{"compound": "RuO2", "space_group": "Pbcn", "method": "r²SCAN", "atomic volume [Å³/atom]": 10.3, "measured": "RuO2 (P42/mnm): volume = 10.45 Å³/atom (diffraction)"}